{"compound": "hexagonal Y4InN3 (yttrium indium nitride)", "space_group": "P6_3/mmc", "system": "(10-12) surface plane", "method": "r²SCAN+rVV10", "work function φ [eV]": 2.92}
{"compound": "hexagonal Ti3Se4 (titanium selenide)", "space_group": "P6_3/m", "system": "(11-20) surface plane", "method": "r2SCAN meta-GGA", "work function φ [eV]": 4.59}
{"compound": "Nb3Mo", "space_group": "P4/mmm", "system": "(111) surface", "method": "r2SCAN meta-GGA", "work function φ [eV]": 3.93}
{"compound": "orthorhombic intermetallic Sc6IrAg5(010)", "space_group": "Cmmm", "method": "r2SCAN meta-GGA", "work function φ [eV]": 3.71}
{"compound": "hexagonal intermetallic HfZr2(10-11)", "space_group": "P6/mmm", "method": "r2SCAN meta-GGA", "work function φ [eV]": 3.85}
{"compound": "cubic intermetallic Mg3TiNi2(100)", "space_group": "Fd-3m", "system": "nonmagnetic calculation", "method": "r2SCAN meta-GGA", "work function φ [eV]": 3.62}
{"compound": "tetragonal CaCoAsH(102)", "space_group": "P4/nmm", "method": "r2SCAN meta-GGA", "work function φ [eV]": 3.57}
{"compound": "cubic Sr3CdO (strontium cadmium oxide)", "space_group": "Pm-3m", "system": "(211) surface plane", "method": "r2SCAN meta-GGA", "work function φ [eV]": 2.58}
{"compound": "Ag4Zn3Al2", "space_group": "P-1", "system": "(12-1) surface", "method": "r²SCAN+rVV10", "work function φ [eV]": 4.65}
{"compound": "monoclinic intermetallic Ta6Nb3Ru(31-1)", "space_group": "P2_1/m", "method": "r2SCAN meta-GGA", "work function φ [eV]": 4.66}
{"compound": "rhombohedral K4Au7Ge2 (potassium gold germanide)", "space_group": "R-3m", "system": "(01-15) surface plane", "method": "r2SCAN meta-GGA", "work function φ [eV]": 3.10}
{"compound": "Ti4Ta2Nb5", "space_group": "P-1", "system": "(01-3) surface", "method": "r2SCAN meta-GGA", "work function φ [eV]": 4.32}
{"compound": "monoclinic intermetallic Er2Zr3Sn4(100)", "space_group": "P2_1/c", "method": "r2SCAN meta-GGA", "work function φ [eV]": 4.56}
{"compound": "Zr9O2N4", "space_group": "P-3c1", "system": "(11-23) surface", "method": "DFT (PBEsol)", "work function φ [eV]": 3.65}
{"compound": "orthorhombic intermetallic FeCo5(151)", "space_group": "Cmmm", "method": "r2SCAN meta-GGA", "work function φ [eV]": 4.67}
{"compound": "orthorhombic La3AgN (lanthanum silver nitride)", "space_group": "Cmcm", "system": "(011) surface plane", "method": "r2SCAN meta-GGA", "work function φ [eV]": 2.72}
{"compound": "monoclinic Hf2ZrC2 (hafnium zirconium carbide)", "space_group": "C2/m", "system": "(131) surface plane", "method": "r2SCAN meta-GGA", "work function φ [eV]": 3.46}
{"compound": "YNiGa4", "space_group": "Cmcm", "system": "(010) surface, no spin", "method": "r2SCAN meta-GGA", "work function φ [eV]": 4.28}
{"compound": "rhombohedral intermetallic Li2CuAl2(01-12)", "space_group": "R-3m", "method": "r2SCAN meta-GGA", "work function φ [eV]": 3.26}
{"compound": "rhombohedral intermetallic Mg2IrCu3(20-25)", "space_group": "R-3m", "method": "r2SCAN meta-GGA", "work function φ [eV]": 3.93}
{"compound": "cubic Laves phase lanthanum dialuminide(110)", "space_group": "Fd-3m", "method": "r2SCAN meta-GGA", "work function φ [eV]": 3.65}
{"compound": "tetragonal intermetallic RhIr4(101)", "space_group": "I4/m", "method": "r²SCAN+rVV10", "work function φ [eV]": 5.01}
{"compound": "SrAl4", "space_group": "I4/mmm", "system": "(112) surface", "method": "r²SCAN+rVV10", "work function φ [eV]": 3.85, "measured": "SrAl4 (body-centred tetragonal, I4/mmm): work function = 3.05 eV (film, (001) face, UPS secondary electron cutoff)"}
{"compound": "cubic intermetallic Ti6IrZn(211)", "space_group": "Pm-3", "method": "r2SCAN meta-GGA", "work function φ [eV]": 3.61}
{"compound": "Ca2GdO3", "space_group": "P-3m1", "system": "(10-12) surface", "method": "r2SCAN meta-GGA", "work function φ [eV]": 3.13}
{"compound": "tetragonal Ti2N2F(001)", "space_group": "I4/mmm", "method": "r2SCAN meta-GGA", "work function φ [eV]": 5.97}
{"compound": "La5Ge3N", "space_group": "Pnma", "system": "(120) surface", "method": "r²SCAN+rVV10", "work function φ [eV]": 2.70}
{"compound": "CaPt4Si2", "space_group": "P42/mnm", "system": "(201) surface", "method": "r2SCAN meta-GGA", "work function φ [eV]": 4.31}
{"compound": "Y3ZnC3", "space_group": "Pmma", "system": "(210) surface", "method": "r²SCAN+D4", "work function φ [eV]": 2.78}
{"compound": "orthorhombic intermetallic LiSr2Ga7(011)", "space_group": "C222", "method": "r2SCAN meta-GGA", "work function φ [eV]": 3.64}
{"compound": "rhombohedral Ge2Te3(01-18)", "space_group": "R-3m", "method": "r²SCAN+rVV10", "work function φ [eV]": 4.95}
{"compound": "cubic Ti3Zn2N (titanium zinc nitride)", "space_group": "P4_132", "system": "(210) surface plane", "method": "r2SCAN meta-GGA", "work function φ [eV]": 3.69}